(100) AuIn2 surface in P4/nmm, #129, d_slab = 7.1 Å; r2SCAN+rVV10; calculated electronic band gap: 0.00 eV; vs experiment: bulk AuIn2 (Fm-3m): band gap 0 eV (a metal, no gap)
(110) Ta2W2Mo3 surface in C2/m, #12, d_slab = 13.1 Å; LDA; calculated electronic band gap: 0.00 eV
BeTi in R-3m, #166; revPBE; calculated electronic band gap: 0.00 eV
Ba2Ca2Hf3TiO12 in P-4, #81; r2SCAN; calculated electronic band gap: 3.26 eV